Crystal  Space group  System  observed  Theory  Remark  Result
AlYO3  Pnma, #62  (100)-plane biaxial strain: +3%, cell clamped out of plane  -  DD-PBE0  -  computed direct band gap 7.720 eV
C4H8N10O8  P-1, #2  at 6 GPa  -  HSE06+D3(BJ)  -  computed VBM–CBM gap 3.56 eV
MoS2  P-6m2  at 2 GPa  MoS2 (R3m) at ambient pressure: volume = 17.61 Å³/atom (diffraction)  LDA  -  average volume per atom 16.9 Å³ per atom
C7H5P  Pc, #7  ε_[010] = +0.5%, uniaxial  -  HSE06+D3  doubtful: the cell may not be fully relaxed  computed direct band gap 4.169 eV; direction-averaged hole mass m_h (harmonic mean) 2.744 m_e; strain energy -0.066 meV atom⁻¹; uniaxial stress (tension positive) -0.016 GPa
Ga6Al2P2Sb5As  Cm, #8  -  -  PBEsol  -  average volume per atom 25.7 Å³ per atom
Mg2Cd4Se4TeS  Cm  on the lattice of Mg2Zn4Se4TeS  -  M06-SX  doubtful: a control may not isolate what it is meant to, or may not be quite as described  m_e* 0.16 m_e
Cd2OTe  I-42d, #122  biaxially strained by -1.5% in the (100) plane  -  r2SCAN  -  strain energy 1.542 meV atom⁻¹; average in-plane stress (tensile positive) -0.671 GPa
ZrTaSe2  P6_3/mmc, #194  -  -  PBEsol  -  average volume per atom 20.9 Å³ per atom
Fr2As3  Fmmm  -  -  HSE06  -  computed VBM–CBM gap 0.90 eV
ZnPb4SeTe4  Cm, #8  -  -  r2SCAN  -  elastic-constant Debye temperature T_D 134.2 K
Bi2FeZr6  P-62m, #189  -  -  r2SCAN  without LO-TO splitting  highest phonon wavenumber at q = 0 (without LO–TO splitting) 210 cm⁻¹
GaMn2VO6  R3, #146  biaxially strained by -0.8% in the (0001) plane  -  PBEsol  -  average DOS within approximately ±0.2 eV of the Fermi level 0.410 states/eV per atom; degree of spin polarisation around E_F 97.35 %; maximum local spin moment 3.504 μB; strain energy 1.703 meV atom⁻¹; average in-plane stress (tensile positive) -2.913 GPa